Simulation summary

KNbCl6 (F-43m)
functional: PBE+D3(BJ)
mean electronic dielectric constant ε∞: 3.371
orientationally averaged refractive index in the long-wavelength limit: 1.836
linear birefringence (e-ray index minus o-ray index): 0.000

LaI2, sheet, +1.6% biaxial strain in its plane
functional: DFT (PBE)
average DOS within approximately ±0.2 eV of the Fermi level: 0.416 states/eV per atom

Nb2TaCN2 (P3m1, trigonal)
functional: DFT (PBEsol)
average DOS within approximately ±0.2 eV of the Fermi level: 0.397 states/eV per atom

CuPt3 (Pmmm, orthorhombic), -1.2% uniaxial strain parallel to [001]
functional: MACE-MPA-0 (machine-learned potential)
ΔE vs. the undeformed cell: 1.452 meV/atom
applied uniaxial stress (σ > 0 for tension): -2.705 GPa

CoNi3GeSi3 (Pm)
functional: DFT (LDA)
formation energy: -0.57 eV/atom

Ge2VSbS5 (P3m1, trigonal)
functional: DFT (r2SCAN)
maximum site-projected spin moment: 1.944 μB

ordered In0.5Al0.5N (P3m1, trigonal), +2% (10-10) biaxial strain
functional: PET-MAD-S 1.6 (machine-learned potential)
ΔE vs. the undeformed cell: 10.68 meV/atom
⟨σ∥⟩ (tension positive): 6.470 GPa

Y2NP (R-3m, rhombohedral), -1.6% uniaxial strain parallel to [1-100]
functional: DFT (LDA)
average DOS within approximately ±0.2 eV of the Fermi level: 0.148 states/eV per atom

InSi2NbO8 (I-4m2, tetragonal)
functional: vdW-DF-C09
cell volume per atom: 10.7 Å³ per atom

VOTe (Cmmm, orthorhombic), in the TaOTe lattice
functional: DFT (PBE)
mean nearest-neighbour (NN) spacing: 2.294 Å
mean first-shell distance at the V site: 2.106 Å

TaVO5 (Pmc21)
functional: DFT (r2SCAN)
remark: doubtful
directionally averaged hole effective mass (harmonic mean): 3.632 m_e

Ga2InN3 (R3, rhombohedral)
functional: DFT (PBEsol)
cell volume per atom: 12.7 Å³ per atom

In2Ga3N2As3 (Imm2)
functional: PET-OMAD-S (machine-learned potential)
formation energy: -0.09 eV/atom

Ga4Sb3Bi (P-4m2, tetragonal)
functional: hybrid DFT (HSE06)
remark: doubtful: the k-mesh, or the interpolation on it, may be too coarse
calculated minimum direct band gap: 0.158 eV

TiO2 (titanium dioxide) (P4_2/nmc, tetragonal), in the HfO2 lattice
functional: PBEsol+SOC
calculated minimum direct band gap: 2.075 eV
observed: unstrained TiO2 (anatase, I41/amd): smallest direct gap 3.5 eV

1T-tantalum diselenide, +1% (0001) biaxial strain
functional: DFT (LDA)
average DOS within approximately ±0.2 eV of the Fermi level: 0.496 states/eV per atom
average Fermi velocity: 5.570 10⁵ m/s
ΔE vs. the undeformed cell: 2.084 meV/atom
⟨σ∥⟩ (tension positive): 1.703 GPa

TiGe (F-43m, cubic), in the PbGe lattice
functional: DFT (PBEsol)
VRH shear modulus G: 7.30 GPa
Hill Young's modulus EH: 18.84 GPa
single-crystal elastic constant C11: 22.47 GPa
single-crystal elastic constant C12: 11.30 GPa
single-crystal elastic constant C44: 8.73 GPa

Ru6NbTa5 (C2/m, monoclinic), pressure: 2 GPa
functional: DFT (r2SCAN)
cell volume per atom: 15.7 Å³ per atom

VSe2 (vanadium diselenide), ultrathin sheet
functional: DFT (r2SCAN)
remark: doubtful
WF: 5.36 eV

TaW (Cmmm)
functional: DFT (PBE)
average DOS within approximately ±0.2 eV of the Fermi level: 0.759 states/eV per atom
average Fermi velocity: 6.318 10⁵ m/s
VRH shear modulus G: 74.88 GPa
Hill Young's modulus EH: 204.0 GPa
energy relative to the Imma phase: 40.58 meV/atom
Hill-averaged Poisson ratio: 0.362

A15 GaMo3 (Pm-3n, cubic)
functional: DFT (PBEsol)
cell volume per atom: 14.8 Å³ per atom
observed: volume 15.11 Å³/atom (300 K, diffraction)

In7PAs6 (R3, rhombohedral)
functional: GFN1-xTB (tight binding)
compression modulus: 55 GPa

AlNi2PtCo4 (R-3m, rhombohedral)
functional: EAM (force field)
remark: without LO-TO splitting
top zone-centre optical mode: 344 cm⁻¹

ordered CdS0.6Se0.4 (R3m, rhombohedral), +2% (0001) biaxial strain
functional: DFT (PBEsol)
lattice strain Δd/d0 of the (0001) planes: -1.780 %

ordered Mg0.5Zn0.5O (Cm, monoclinic), Cm ordered phase, 50% dissimilar pairs
functional: MACE-MPA-0 (machine-learned potential)
configurational energy relative to the ordered Cm structure containing 56% unlike pairs: 1.722 meV/atom

α-quartz GeO2 (P3221)
functional: HSEsol
calculated minimum direct band gap: 5.294 eV
observed: band gap 6.6 eV (hexagonal, quartz type)

Al4Pd4CoBa2 (Cmce, orthorhombic)
functional: DFT (PBE)
cell volume per atom: 20.3 Å³ per atom

Ni2PtCoSi4 (Pm, monoclinic), -1.2% (001) biaxial strain
functional: DFT (r2SCAN)
average DOS within approximately ±0.2 eV of the Fermi level: 0.259 states/eV per atom
ΔE vs. the undeformed cell: 4.065 meV/atom
⟨σ∥⟩ (tension positive): -4.353 GPa

CdPbO3 (R32)
functional: DFT (PBE)
remark: doubtful
average DOS within approximately ±0.2 eV of the Fermi level: 0.086 states/eV per atom

ordered Hf0.5Zr0.5NiSi2 (Pm, monoclinic), (001) in-plane biaxial strain of +3%, no out-of-plane cell relaxation
functional: DFT (LDA)
mean nearest-neighbour (NN) spacing: 2.466 Å
shortest Ni–neighbor distance in the first coordination shell: 2.363 Å
maximum first-shell bond length around nickel: 2.798 Å

LaFe2Si2 (I4/mmm)
functional: DFT (r2SCAN)
average DOS within approximately ±0.2 eV of the Fermi level: 0.636 states/eV per atom

Sn7MgO8 (I4mm, tetragonal)
functional: DFT (LDA)
formation energy: -1.67 eV/atom